Benchmark for NaWO2(PO4) (P21/c)

Volume
- calculated, r2SCAN: 12.72 Å³/atom
- expt.: 12.79 Å³/atom (diffraction)